Simulation summary

With r²SCAN+U, we obtain for NiFe₅O₈ (C2/m, no. 12) (remark: has imaginary modes; without LO-TO splitting) a highest-frequency Γ mode without LO–TO splitting of 691 cm⁻¹.

With DFT (r2SCAN), we obtain for tungsten dinitride (WN₂) (Fd3̄m, no. 227) (remark: without LO-TO splitting) a highest-frequency Γ mode without LO–TO splitting of 1252 cm⁻¹.

With DFT (r2SCAN), we obtain for holmium orthoaluminate (HoAlO₃) (Pnma, no. 62) (remark: without LO-TO splitting) a highest-frequency Γ mode without LO–TO splitting of 739 cm⁻¹.

With DFT (r2SCAN), we obtain for monoclinic Dy2O3 (C2/m) (remark: without LO-TO splitting) a highest-frequency Γ mode without LO–TO splitting of 622 cm⁻¹. In the lab, Dy2O3 (Ia-3) shows a highest zone-centre phonon of 589 cm⁻¹ (powder, Raman).

With r²SCAN+U, we obtain for AgNi2RuO6 (R3) (remark: without LO-TO splitting) a highest-frequency Γ mode without LO–TO splitting of 605 cm⁻¹.

With DFT (r2SCAN), we obtain for ZnSi₆₄ (P4̄3m, no. 215) (remark: without LO-TO splitting) a highest-frequency Γ mode without LO–TO splitting of 510 cm⁻¹.

With DFT (r2SCAN), we obtain for YCuO₃ (Pnma, no. 62) (remark: without LO-TO splitting) a highest-frequency Γ mode without LO–TO splitting of 638 cm⁻¹.

Calculations on BaBiPtO₆ (P312, no. 149) with DFT (r2SCAN) (remark: without LO-TO splitting) yield a highest-frequency Γ mode without LO–TO splitting of 636 cm⁻¹.

With r²SCAN+U, we obtain for BaInCrF₆ (P3m1, no. 156) (remark: without LO-TO splitting) a highest-frequency Γ mode without LO–TO splitting of 526 cm⁻¹.

Calculations on Ba₂Sr₂Sb₂S (I4/mmm, no. 139) with r²SCAN+rVV10 (remark: has imaginary modes; without LO-TO splitting) yield a highest-frequency Γ mode without LO–TO splitting of 338 cm⁻¹.

With DFT (r2SCAN), we obtain for Nd₂Cu(SO₄)₂(TeO₃)₂ (P1̄, no. 2) (remark: without LO-TO splitting) a highest-frequency Γ mode without LO–TO splitting of 1190 cm⁻¹.

With DFT (r2SCAN), we obtain for Na4Li5(BO3)3 (C2/c) (remark: without LO-TO splitting) a highest-frequency Γ mode without LO–TO splitting of 1346 cm⁻¹.